formula; symmetry; case; method; remark; result; experimental value
GaIn3N4; C2/m, #12; -; WC; doubtful: the gap is so narrow that the bands may be crossed or inverted; computed minimum direct energy gap 0.281 eV; -
Al5PtPd2; I4/mmm, #139; -; HSE06 hybrid DFT; -; lowest optical phonon frequency at Γ (imaginary shown as negative) 60.76 1/cm; -
MgAg2GeSe4; Ama2, #40; -; BLYP; doubtful: it includes the strain energy of another functional's geometry; energy relative to the I-4 ordering 11.10 meV atom⁻¹; -
Ag8In2SnPbSb4; Cmmm, #65; -; HSE06 hybrid DFT; -; ΔE_f 0.16 eV/atom; -
CdSnO3; R-3c, #167; under biaxial strain of -2% in the (0001) plane; r2SCAN meta-GGA; -; "lattice constant a 5.459 Å; c-axis length 14.13 Å; crystallographic density D_x 7.628 g cm⁻³; mean nearest-neighbor separation 2.070 Å; shortest bond length from Sn to its first coordination sphere 2.048 Å; longest Sn bond length in the first coordination shell 2.048 Å"; unstrained CdSnO3 (perovskite type, Pnma): density 7.615 g/cm³ (X-ray cell volume)
Hg4SSe2Te; P-4m2, #115; -; r2SCAN meta-GGA; -; V/N 30.2 Å^3/atom; -
K5AuAs2; R-3m, #166; -; B1WC; -; computed bandgap 1.62 eV; -
Rh3Ni2; R-3m, #166; -; revTPSS; -; net magnetization 0.32 μ_B/atom; -
MnRu3Co2; Amm2, #38; -; r2SCAN meta-GGA; doubtful: a missing or small moment may come from starting with too little spin, or none; V/N 12.0 Å^3/atom; -
C10H16N4O4; P21/c, #14; 1 GPa; rVV10; -; V/N 8.8 Å^3/atom; C10H16N4O4 (P21/c) at ambient pressure: volume 9.47 Å³/atom (100 K, diffraction)
rock-salt MgO; -; -; DFT (PBEsol); -; V/N 9.4 Å^3/atom; volume 9.44 Å³/atom (diffraction)
Mn2Ni4PtPd; Pmmm, #47; under biaxial strain of +0.75% in the (001) plane; r2SCAN meta-GGA; -; net magnetization 1.38 μ_B/atom; -